- NaSbO₂ (P4mm): PBEsol (remark: doubtful) mean electronic relative permittivity 6.775, long-wavelength refractive index (mean over directions) 2.603
- CdPbSeTe (R3m), in the unit cell of HgCdSeTe: r²SCAN density of states within about 0.2 eV of the Fermi level 0.037 states/eV per atom
- SrBiS2F, sheet: PBEsol ionization potential 5.16 eV
- NiLiSiO₄ (Imma): PBE+U lattice constant a 5.402 Å, lattice constant b 5.676 Å, lattice constant c 8.368 Å
- NbKO₃ (P4mm), -0.75% [110] uniaxial strain: r²SCAN (remark: doubtful) hole mass (harmonic mean over directions) 1.496 m_e
- ordered Mg₀.₂Zn₀.₈O (I4̄m2), -2.25% strain along [001], no Poisson relaxation: r²SCAN theoretical smallest direct gap 1.607 eV [experiment: Mg0.2Zn0.8O (alloy, Fm-3m): smallest direct gap 4.73 eV (film, abstract says band gap)]
- Ta₂HfZnO₈ (P2): HSE06@PBE theoretical smallest direct gap 5.713 eV
- FeMnBr₄, free-standing 2D crystal, +2% in-plane uniaxial strain perpendicular to the shortest lattice vector: r²SCAN (remark: doubtful: it includes the strain energy of another functional's geometry) energy relative to the unstrained cell -27.73 meV/atom
- SiI₃ (C2/m), in the unit cell of SiBr₃: rev-vdW-DF2 (remark: without LO-TO splitting) highest zone-center phonon 507 cm-1
- Al₆Cu₆Gd (Immm): PBE+U largest spin moment on one atom 6.940 μB
- Cu₂SrO₂ (I4₁/amd), +2% (001) biaxial strain: PBE lattice constant a 5.655 Å, lattice constant c 9.750 Å, density 5.255 g/cm³, mean distance to the nearest neighbour 1.980 Å, shortest distance from Cu to its first shell of neighbours 1.865 Å, longest distance from Cu to its first shell of neighbours 1.865 Å [experiment: unstrained Cu2SrO2 (I41/amd): a = 5.48 Å (single crystal, X-ray diffraction), density 5.54 g/cm³ (single crystal, X-ray density, X-ray diffraction)]
- ordered AlAs₀.₈Sb₀.₂ (R3m), -0.8% [0001] uniaxial strain: GFN1-xTB (tight binding) volume 22.3 Å³/atom
- SnGe₂S₃ (Cm): r²SCAN (remark: doubtful) theoretical band gap 0.26 eV
- cubic SrTiO3 (Pm-3m): WC (remark: doubtful) hole mass (harmonic mean over directions) 1.123 m_e
- W₃Ge₂Si₄ (Fmm2), +0.8% (010) biaxial strain: r²SCAN volume 14.2 Å³/atom
- Si₆GeSn₅ (Cm): LDA (remark: doubtful: so small a gap may close between the k-points) theoretical band gap 0.04 eV
- HgCdAsCl (P3m1): PBE+D3 theoretical band gap 0.00 eV
- SnSrSe₃ (P6₃/mmc): MACE-MPA-0 (machine-learned potential) formation energy -0.85 eV/atom
- AuLa₄LiO₈ (Cmmm), +3% [001] uniaxial strain: PBE theoretical smallest direct gap 1.740 eV
- K5NaSe3 (P-62m): PBE volume 37.7 Å³/atom
- GaB₂N₂Sb (P3m1): LAK (remark: doubtful: it includes the strain energy of another functional's geometry) formation energy 0.36 eV/atom
- rutile TiO2 (P42/mnm): PBE (remark: without LO-TO splitting) highest zone-center phonon 771 cm-1 [experiment: highest zone-centre phonon 826 cm⁻¹ (rutile, B2g, highest Raman-active mode)]
- Pt4CuAl10 (I4/mmm), -2.4% uniaxial strain along [110]: SevenNet-l3i5 (machine-learned potential) volume 17.2 Å³/atom
- ordered Zr₀.₅Ti₀.₅O₂ (P4̄m2), at 2 GPa: rigid-ion Morse (force field) volume 11.1 Å³/atom
- ordered Si₀.₅Ge₀.₅ (P3m1): GLLB-SC electron effective mass 0.24 m_e
- PbNbSrBaO₆ (Pmmm): LAK (remark: doubtful: it includes the strain energy of another functional's geometry) formation energy -2.59 eV/atom
- MoTe₄Br, free-standing 2D crystal: r²SCAN ionization potential 5.30 eV
- Mg2AsBr (R3m): PET-MAD-S 1.6 (machine-learned potential) (remark: without LO-TO splitting) highest zone-center phonon 369 cm-1
- cubic AlLaO₃, +2.25% shear deformation between [001] and [110]: PBEsol theoretical band gap 3.38 eV [experiment: unstrained AlLaO3 (R-3c): band gap 5.6 eV (single crystal, optical measurement)]
- w-BN (P6₃mc), -0.75% (0001) biaxial strain: HSE06@PBE theoretical band gap 6.55 eV [experiment: unstrained BN (hexagonal, P63/mmc): band gap 5.9 eV (direct)]
- Y₂LuLaO₆ (P3m1), under biaxial strain of -2.25% in the (0001) plane, other dimensions fixed: rev-vdW-DF2 (remark: doubtful: it includes the strain energy of another functional's geometry) energy relative to the unstrained cell 10.71 meV/atom
- cubic perovskite SrCoO3 (Pm-3m), -0.8% biaxial strain in the (001) plane: PBE density 5.773 g/cm³, mean distance to the nearest neighbour 2.065 Å, shortest distance from Sr to its first shell of neighbours 2.688 Å, longest distance from Sr to its first shell of neighbours 2.713 Å, strain normal to the (001) plane 1.085 % [experiment: unstrained SrCoO3 (perovskite, Pm-3m): density 5.605 g/cm³ (from unit-cell volume)]